Calculated properties

monoclinic Zn₄SbP₃Br₄ (Cm, No. 8) was studied in PET-OMAD-S+D3(BJ) (machine-learned potential), where its shear modulus (Hill average) equals 18.27 GPa, its Young's modulus (Hill average) equals 46.11 GPa and its Poisson's ratio (Hill average) equals 0.262. monoclinic HfTiMo₂Si₈ (P2, No. 3) was studied in SevenNet-0 (machine-learned potential), where its shear modulus (Hill average) equals 52.78 GPa, its Young's modulus (Hill average) equals 144.0 GPa, its Poisson's ratio (Hill average) equals 0.364, its longitudinal speed of sound in a polycrystal equals 6.328 km/s, its transverse speed of sound in a polycrystal equals 2.927 km/s and its elastic Debye temperature equals 403.1 K. tetragonal In₃PAs₂ (I4̄m2, No. 119) was studied in r²SCAN, where its shear modulus (Hill average) equals 30.76 GPa, its Young's modulus (Hill average) equals 79.01 GPa, its elastic constant C11 equals 109.0 GPa, its elastic constant C12 equals 26.59 GPa and its elastic constant C13 equals 47.75 GPa. Within MACE-MPA-0 (machine-learned potential), orthorhombic SrCuSe₂ (Cmcm, No. 63) is found to have a shear modulus (Hill average) of 14.22 GPa, a Young's modulus (Hill average) of 37.89 GPa, a Poisson's ratio (Hill average) of 0.332, a longitudinal speed of sound in a polycrystal of 3.433 km/s, a transverse speed of sound in a polycrystal of 1.720 km/s and an elastic Debye temperature of 192.2 K. Within Stillinger-Weber (force field), Cd3S2Se (R3m) is found to have a shear modulus (Hill average) of 37.72 GPa, a Young's modulus (Hill average) of 93.13 GPa, an elastic constant C11 of 110.9 GPa, an elastic constant C12 of 34.42 GPa, an elastic constant C13 of 30.11 GPa and an elastic constant C33 of 115.2 GPa. Within PET-OMat-S (machine-learned potential), monoclinic OsFeP₂ (P2₁/m, No. 11) is found to have a shear modulus (Hill average) of 100.4 GPa, a Young's modulus (Hill average) of 259.9 GPa, a Poisson's ratio (Hill average) of 0.295, a longitudinal speed of sound in a polycrystal of 5.842 km/s, a transverse speed of sound in a polycrystal of 3.152 km/s and an elastic Debye temperature of 449.5 K. ScLaRu2O6 (C2/m) was studied in MACE-MPA-0 (machine-learned potential), where its shear modulus (Hill average) equals 58.99 GPa, its Young's modulus (Hill average) equals 158.9 GPa, its Poisson's ratio (Hill average) equals 0.347, its longitudinal speed of sound in a polycrystal equals 6.222 km/s, its transverse speed of sound in a polycrystal equals 3.013 km/s and its elastic Debye temperature equals 436.5 K. Experiment gives CO2 (Pa-3) a Poisson's ratio of 0.26 (80 K). Experiment gives CO2 (solid, Pa-3) a Young's modulus of 13.12 GPa (80 K). tetragonal CO₂ (carbon dioxide) (P4₂/mnm, No. 136) was studied in r²SCAN+D3(BJ), where its shear modulus (Hill average) equals 4.66 GPa, its Young's modulus (Hill average) equals 11.97 GPa, its energy relative to the Pnma structure equals -3.49 meV/atom and its Poisson's ratio (Hill average) equals 0.283. When MgO (Fm-3m) is measured, the shear modulus is 130.3 GPa (periclase, 298 K), the Young's modulus is 300 GPa (rock-salt), the C11 is 299 GPa (rock salt, single crystal, 300 K, rectangular parallelepiped resonance), the C12 is 95.36 GPa and the C44 is 148 GPa (periclase, single crystal, 298 K). cubic MgO (magnesium monoxide) (Fm3̄m, No. 225) was studied in r²SCAN, where its shear modulus (Hill average) equals 138.7 GPa, its Young's modulus (Hill average) equals 328.6 GPa, its elastic constant C11 equals 324.3 GPa, its elastic constant C12 equals 98.14 GPa and its elastic constant C44 equals 159.0 GPa. Within SevenNet-l3i5 (machine-learned potential), tetragonal Rb₂MoBr₅I (I4mm, No. 107) is found to have a shear modulus (Hill average) of 3.83 GPa, a Young's modulus (Hill average) of 10.09 GPa, an elastic constant C11 of 15.60 GPa, an elastic constant C12 of 4.91 GPa, an elastic constant C13 of 7.25 GPa and an elastic constant C33 of 12.15 GPa. rhombohedral Ga₅N₄Sb (R3m, No. 160) was studied in PET-MAD-S 1.6 (machine-learned potential), where its shear modulus (Hill average) equals 39.05 GPa, its Young's modulus (Hill average) equals 103.4 GPa, its elastic constant C11 equals 240.6 GPa, its elastic constant C12 equals 94.41 GPa, its elastic constant C13 equals 17.68 GPa and its elastic constant C33 equals 173.7 GPa. Within PET-OMAD-S (machine-learned potential), ZrW3 (Immm) is found to have a shear modulus (Hill average) of 78.58 GPa, a Young's modulus (Hill average) of 210.5 GPa, a Poisson's ratio (Hill average) of 0.340, a longitudinal speed of sound in a polycrystal of 4.514 km/s, a transverse speed of sound in a polycrystal of 2.224 km/s and an elastic Debye temperature of 290.3 K. Within EAM (force field), cubic Pd₇Cu (Fm3̄m, No. 225) is found to have a shear modulus (Hill average) of 50.76 GPa, a Young's modulus (Hill average) of 139.7 GPa, an elastic constant C11 of 226.4 GPa, an elastic constant C12 of 169.5 GPa, an elastic constant C44 of 74.75 GPa and a Poisson's ratio (Hill average) of 0.376. Hf3Co4Ge4 (Immm) was studied in SevenNet-l3i5 (machine-learned potential), where its shear modulus (Hill average) equals 56.11 GPa, its Young's modulus (Hill average) equals 150.8 GPa, its Poisson's ratio (Hill average) equals 0.344, its longitudinal speed of sound in a polycrystal equals 4.675 km/s, its transverse speed of sound in a polycrystal equals 2.282 km/s and its elastic Debye temperature equals 310.3 K. Within PET-OMat-S (machine-learned potential), SrPtSn2Ge (I4mm) (on the lattice of SrNiSn2Ge) is found to have a shear modulus (Hill average) of 22.30 GPa, a Young's modulus (Hill average) of 61.56 GPa, an elastic constant C11 of 107.9 GPa, an elastic constant C12 of 69.93 GPa, an elastic constant C13 of 77.65 GPa and an elastic constant C33 of 106.6 GPa. monoclinic Y₂Nb₂CSi₂ (C2/m, No. 12) was studied in PET-OMat-S (machine-learned potential), where its shear modulus (Hill average) equals 60.50 GPa, its Young's modulus (Hill average) equals 155.6 GPa, its Poisson's ratio (Hill average) equals 0.286, its longitudinal speed of sound in a polycrystal equals 6.094 km/s, its transverse speed of sound in a polycrystal equals 3.336 km/s and its elastic Debye temperature equals 416.2 K. Within PET-MAD-S 1.6 (machine-learned potential), tetragonal Sr₂PdH₄ (I4/mmm, No. 139) (lattice parameters set to Ca₂PdH₄ values) is found to have a shear modulus (Hill average) of 32.65 GPa, a Young's modulus (Hill average) of 85.50 GPa, an elastic constant C11 of 122.1 GPa, an elastic constant C12 of 55.03 GPa, an elastic constant C13 of 51.26 GPa and an elastic constant C33 of 114.4 GPa. trigonal Sr₂ZnO₃ (P3̄m1, No. 164) (lattice parameters set to Ca₂ZnO₃ values) was studied in SevenNet-0+D3(BJ) (machine-learned potential), where its shear modulus (Hill average) equals 40.18 GPa, its Young's modulus (Hill average) equals 113.6 GPa, its elastic constant C11 equals 246.0 GPa, its elastic constant C12 equals 213.1 GPa, its elastic constant C13 equals 196.4 GPa and its elastic constant C33 equals 284.7 GPa. Within PET-OMat-S (machine-learned potential), MgMn2HgSTe3 (Pm) (remark: not the ground state) is found to have a shear modulus (Hill average) of 12.23 GPa, a Young's modulus (Hill average) of 33.02 GPa, a Poisson's ratio (Hill average) of 0.350, a longitudinal speed of sound in a polycrystal of 3.252 km/s, a transverse speed of sound in a polycrystal of 1.562 km/s and an elastic Debye temperature of 166.4 K. trigonal In₂AlN₂Sb (P3̄m1, No. 164) was studied in PET-OMat-S (machine-learned potential), where its shear modulus (Hill average) equals 15.48 GPa, its Young's modulus (Hill average) equals 44.03 GPa, its elastic constant C11 equals 158.4 GPa, its elastic constant C12 equals 99.71 GPa, its elastic constant C13 equals 35.55 GPa and its elastic constant C33 equals 190.9 GPa. rhombohedral Ag₄CuCl₅ (R3m, No. 160) was studied in MACE-MPA-0 (machine-learned potential), where its shear modulus (Hill average) equals 3.25 GPa, its Young's modulus (Hill average) equals 9.42 GPa, its elastic constant C11 equals 33.05 GPa, its elastic constant C12 equals 25.29 GPa, its elastic constant C13 equals 31.19 GPa and its elastic constant C33 equals 59.15 GPa. monoclinic Co₂Pt₂Cu₃ (C2/m, No. 12) was studied in MACE-MPA-0 (machine-learned potential), where its shear modulus (Hill average) equals 66.33 GPa, its Young's modulus (Hill average) equals 176.7 GPa, its Poisson's ratio (Hill average) equals 0.332, its longitudinal speed of sound in a polycrystal equals 4.553 km/s, its transverse speed of sound in a polycrystal equals 2.283 km/s and its elastic Debye temperature equals 324.0 K. trigonal Co₇RhNi₂ (P3m1, No. 156) was studied in SevenNet-l3i5 (machine-learned potential), where its shear modulus (Hill average) equals 69.30 GPa, its Young's modulus (Hill average) equals 186.9 GPa, its elastic constant C11 equals 309.6 GPa, its elastic constant C12 equals 182.6 GPa, its elastic constant C13 equals 128.0 GPa and its elastic constant C33 equals 351.5 GPa. trigonal CsHgTlCl₆ (P312, No. 149) was studied in BLYP, where its shear modulus (Hill average) equals 3.55 GPa, its Young's modulus (Hill average) equals 9.62 GPa, its elastic constant C11 equals 22.89 GPa, its elastic constant C12 equals 14.03 GPa and its elastic constant C13 equals 7.05 GPa. rhombohedral ScCr₂AlO₆ (R3, No. 146) was studied in r²SCAN, where its shear modulus (Hill average) equals 116.5 GPa, its Young's modulus (Hill average) equals 298.5 GPa, its elastic constant C11 equals 386.4 GPa, its elastic constant C12 equals 169.2 GPa, its elastic constant C13 equals 150.2 GPa and its elastic constant C33 equals 345.4 GPa. tetragonal Hf₂Ni₂GaBi (P4̄m2, No. 115) (lattice parameters set to Hf₂Pt₂GaBi values) was studied in PET-OMat-S+D3(BJ) (machine-learned potential), where its shear modulus (Hill average) equals 53.23 GPa, its Young's modulus (Hill average) equals 126.0 GPa, its elastic constant C11 equals 133.4 GPa, its elastic constant C12 equals 35.70 GPa, its elastic constant C13 equals 27.88 GPa and its elastic constant C33 equals 148.5 GPa. monoclinic Ca₂BiSbO₆ (C2/m, No. 12) was studied in SevenNet-l3i5 (machine-learned potential), where its shear modulus (Hill average) equals 48.81 GPa, its Young's modulus (Hill average) equals 129.9 GPa, its Poisson's ratio (Hill average) equals 0.330, its longitudinal speed of sound in a polycrystal equals 5.739 km/s, its transverse speed of sound in a polycrystal equals 2.889 km/s and its elastic Debye temperature equals 396.5 K. Within PBEsol, hexagonal SrOs₂O₆ (P6₃/mcm, No. 193) is found to have a shear modulus (Hill average) of 31.99 GPa, a Young's modulus (Hill average) of 86.85 GPa, an elastic constant C11 of 195.0 GPa, an elastic constant C12 of 132.6 GPa, an elastic constant C13 of 62.95 GPa and an elastic constant C33 of 101.5 GPa. Within MACE-MPA-0 (machine-learned potential), Y3PdCd2 (P-3m1) is found to have a shear modulus (Hill average) of 28.01 GPa, a Young's modulus (Hill average) of 73.29 GPa, an elastic constant C11 of 104.0 GPa, an elastic constant C12 of 50.87 GPa, an elastic constant C13 of 37.34 GPa and an elastic constant C33 of 114.3 GPa. Within PBEsol, NaCdBr3 (R-3) is found to have a shear modulus (Hill average) of 7.83 GPa, a Young's modulus (Hill average) of 21.23 GPa, an elastic constant C11 of 38.39 GPa, an elastic constant C12 of 22.71 GPa and an elastic constant C13 of 17.77 GPa. Within rVV10, monoclinic WOF₄ (tungsten(VI) oxytetrafluoride) (C2/c, No. 15) is found to have a shear modulus (Hill average) of 6.19 GPa, a Young's modulus (Hill average) of 16.19 GPa and a Poisson's ratio (Hill average) of 0.308. monoclinic ZrPtNi₃Pd (Cc, No. 9) was studied in EAM (force field), where its shear modulus (Hill average) equals 56.06 GPa, its Young's modulus (Hill average) equals 153.4 GPa, its highest zone-centre vibration of the computed cell equals 381.9 cm⁻¹, its energy relative to the R3m order equals -4.839 meV/atom, its Poisson's ratio (Hill average) equals 0.368 and its longitudinal speed of sound in a polycrystal equals 4.851 km/s.